Formula, Symmetry, Case, Functional, Remark, Result, experimental value
AsP, -, "neutral arsenic on the phosphorus site (site 3 of 3) in a sheet, 36-atom cell", PBE, -, CBM depth below vacuum 3.94 eV, -
Fe5Pt2Ni3, P4/mmm, "substitutional ruthenium impurity at the iron site (next to 4 Fe and 8 Pt), 10% Ru", PBEsol, -, D(E) averaged from about 0.4 eV below to about 0.4 eV above EF 0.887 states/eV per atom; spin polarization near the Fermi level -36.80 %; net μ_spin per cell 29.55 μB; maximum spin magnetic moment on a single atom 2.792 μB, -
bismuth telluride, R-3m, "atomically thin sheet, 2 layers", TPSS, -, CBM depth below vacuum 4.41 eV, Bi2Te3 (R-3m): electron affinity 5.2 eV
AuCu4(10-11) surface, R-3m, 6.9 Å film, vdW-DF-C09, -, D(E) averaged from about 0.2 eV below to about 0.2 eV above EF 0.299 states/eV per atom, -
Si5GeN8, Pm, "neutral N vacancy (site 2 of 8), 28-atom cell", PBEsol+D3(BJ), -, net μ_spin per cell 1 μB; maximum spin magnetic moment on a single atom 0.210 μB, -
FeCo2Ni3, C2/m, -, LDA, -, magnetization M 1.24 μB per atom, -
indium monosulfide, R3m, "atomically thin sheet, 2 layers", HSE06@PBE, -, "calculated direct gap Eg,dir 2.131 eV", "bulk InS (orthorhombic, Pnnm): smallest direct gap 2.58 eV (single crystal, 10 K, optical absorption)"
TiSnS3Se, P3m1, "neutral selenium on the tin site, 24-atom cell, from the pure elements", rev-vdW-DF2, doubtful: it includes the strain energy of another functional's geometry, formation energy 1.54 eV, -
Mg12CdAgIn2, I4/mmm, -, LDA, -, D(E) averaged from about 0.4 eV below to about 0.4 eV above EF 0.391 states/eV per atom, -
MnNiCl4, -, atomically thin sheet, PBEsol, -, ionization energy 5.95 eV, -
fcc titanium, -, "neutral titanium self-interstitial, 27-atom cell, from the pure elements", MEAM (force field), -, formation energy 6.43 eV, -
LiP5, Pna2_1, -, HSE06, -, calculated energy band gap 2.04 eV, -